Computed values

Ga5P2As2Sb in R3m, at 3 GPa; PET-OMat-S+D3(BJ) (machine-learned potential); lowest optical-branch frequency at the BZ center (negative for an imaginary mode) 33.58 cm⁻¹
V2Co in I4/mcm; GGA-PBEsol; lowest optical-branch frequency at the BZ center (negative for an imaginary mode) 163.4 cm⁻¹
MgZn3S4 in Amm2; HSE; theoretical direct band gap 3.599 eV [experiment: Zn0.75Mg0.25S (alloy, P63mc): band gap 3.95 eV (film, 300 K, optical transmission)]
Mg3Pt3Ge in R-3m; LDA (VWN); electronic density of states near the Fermi level (within about 0.2 eV) 0.411 states/eV per atom
MgHgTe2 in P-4m2; r²SCAN; bulk elastic modulus 39 GPa
Ca2Mg3Pd2 in C2/m; mBEEF (remark: doubtful: it includes the strain energy of another functional's geometry); ΔH_f -0.59 eV atom⁻¹
Y2NiAuC in P4/mmm; MACE-MPA-0 (machine-learned potential); C44 32.28 GPa; Poisson's ratio ν_H in the Hill approximation 0.308; longitudinal wave velocity of the polycrystalline aggregate 4.566 km s⁻¹; polycrystalline shear wave velocity 2.405 km s⁻¹; Debye temperature (elastic) 302.6 K
CdZn2Se3 in P3m1, at 1.5 GPa; PBEsol+D3(BJ); lowest optical-branch frequency at the BZ center (negative for an imaginary mode) 22.59 cm⁻¹
RbB2NbO6 in R-3; r²SCAN; ΔH_f -2.69 eV atom⁻¹
ZnSnSb2 in I-42d, ε_biax = +0.75% in the (110) plane; SevenNet-0+D3(BJ) (machine-learned potential) (remark: without LO-TO splitting); top zone-centre optical mode 190 cm⁻¹
LiGaSSe in I212121; PBEsol+D3; lowest optical-branch frequency at the BZ center (negative for an imaginary mode) 79.30 cm⁻¹
Ta2Se in P4/nmm; LDA; electronic density of states near the Fermi level (within about 0.2 eV) 0.591 states/eV per atom
ZrTa2TiSi2 in Cm; MACE-MPA-0 (machine-learned potential); ΔH_f -0.61 eV atom⁻¹
TiNb2Mo3 in Cmm2, +1.2% biaxial strain in the (100) plane; TPSS; electronic density of states near the Fermi level (within about 0.2 eV) 1.055 states/eV per atom
RhIr2 in I4/mmm; r²SCAN; product of resistivity and electron mean free path in the ab plane 3.921 10⁻¹⁶ Ω m²; (ρλ)_c 4.823 10⁻¹⁶ Ω m²
TiTaW2Mo4 in P4/mmm; rSCAN; electronic density of states near the Fermi level (within about 0.2 eV) 0.553 states/eV per atom